Simulation summary

orthorhombic Ni6P (No. 59)
functional: GGA-PBE
energy of formation: -0.13 eV/atom

monoclinic NiS4 (No. 10)
functional: r2SCAN+rVV10
energy of formation: -0.18 eV/atom

tetragonal Ir2CaSi2 (No. 139)
functional: r²SCAN
energy of formation: -1.02 eV/atom

tetragonal HfBaN2 (No. 129)
functional: r2SCANh
energy of formation: -1.58 eV/atom

monoclinic MnCl2 (manganese(II) chloride) (No. 10)
functional: r2SCAN+U
energy of formation: -1.62 eV/atom
measured: MnCl2 (R-3m): formation enthalpy = -481.3 kJ/mol, or -1.663 eV/atom (298 K)

tetragonal AgO (silver(II) oxide) (No. 131)
functional: r²SCAN
energy of formation: -0.15 eV/atom
measured: Ag2O2 (P21/c): formation enthalpy = -5.8 kcal/mol, or -0.0629 eV/atom (298 K)

CeMg (P4/mmm)
functional: r²SCAN
energy of formation: -0.02 eV/atom
measured: CeMg (β, Pm-3m): formation enthalpy = -16 kJ/mol

rhombohedral NaY(CO3)2 (sodium yttrium carbonate) (No. 148)
functional: HSE06
energy of formation: -2.21 eV/atom

rhombohedral FeMnO3 (No. 148)
functional: r2SCAN+U
energy of formation: -1.80 eV/atom

NbOBr2 (C2)
functional: HSE06+D3
energy of formation: -1.64 eV/atom

tetragonal ThCs2F6 (No. 139)
functional: HSE06
energy of formation: -3.64 eV/atom

Mn2MoO2(BO3) (Pbam)
functional: r2SCAN+U
energy of formation: -2.23 eV/atom

rhombohedral LiBePO4 (lithium beryllium phosphate) (No. 146)
functional: HSE06
energy of formation: -2.62 eV/atom

rhombohedral Sn2Li5 (No. 166)
functional: r²SCAN
energy of formation: -0.44 eV/atom
measured: formation enthalpy = -282 kJ/mol (δ)

TaNiSn (F-43m)
functional: GGA-PBE
energy of formation: -0.07 eV/atom

monoclinic GaFeLa2N4 (No. 5)
functional: r2SCAN+rVV10
energy of formation: -0.92 eV/atom

hexagonal MgBaTeSe (No. 186)
functional: r2SCAN+rVV10
energy of formation: -1.63 eV/atom

orthorhombic NiCs2Te2 (No. 71)
functional: r2SCAN+rVV10
energy of formation: -0.82 eV/atom

monoclinic Ti2LiN3 (No. 12)
functional: r²SCAN
energy of formation: -1.60 eV/atom

monoclinic KAsSeS (No. 8)
functional: r²SCAN
energy of formation: -0.72 eV/atom

tetragonal Au6KRb2 (No. 123)
functional: r²SCAN
energy of formation: -0.23 eV/atom

tetragonal GaMoMn2 (No. 139)
functional: r²SCAN
energy of formation: -0.08 eV/atom

CaAgCuF6 (R-3)
functional: r²SCAN
energy of formation: -2.39 eV/atom

rhombohedral MoCr3Se6 (No. 148)
functional: r²SCAN
energy of formation: -0.72 eV/atom

polydymite (trinickel tetrasulfide)
functional: GGA-PBEsol
energy of formation: -0.48 eV/atom
measured: formation enthalpy = -301.1 kJ/mol, or -0.4458 eV/atom (298.15 K, assessed value in thermochemical tables)

trigonal Mg5NdAs4 (No. 164)
functional: r²SCAN
energy of formation: -0.93 eV/atom

Li2CN2 (I4/mmm)
functional: HSE06
energy of formation: -0.69 eV/atom

trigonal Ni7Co2H (No. 162)
functional: r²SCAN
energy of formation: 0.02 eV/atom

rhombohedral Lu2LiRbTe4 (No. 166)
functional: r²SCAN
energy of formation: -1.51 eV/atom

tetragonal Be2GeSiN4 (No. 82)
functional: r2SCANh
energy of formation: -1.09 eV/atom

KCr2OsO6 (C2221)
functional: r²SCAN
energy of formation: -1.92 eV/atom

tetragonal Cs2IrCl6 (cesium hexachloroiridate(IV)) (No. 139)
functional: r2SCAN+rVV10
energy of formation: -1.55 eV/atom